First-principles data

Ni2Pt (P-3m1) / r2SCAN / density of states within about 0.4 eV of the Fermi energy 1.068 states/eV per atom / spin polarization ratio near the Fermi energy -70.35 % / highest spin magnetic moment among all atomic sites 0.905 Bohr magnetons
NaFeO6I (P312) / LDA+U / total magnetic moment per atom 0.2 μB/atom
SrAg2SiS4 (I222) / HSE06 / computed band-gap energy 1.7 eV; vs measured: SrAg2SiS4 (tetragonal Ag2BaGeS4 type, I-42m): band gap = 2.08 eV (powder, diffuse reflectance)
NiInSn (Ima2), on the lattice of AgInSn / r2SCAN / lowest zone-center optical phonon frequency (negative if imaginary) 28.31 1/cm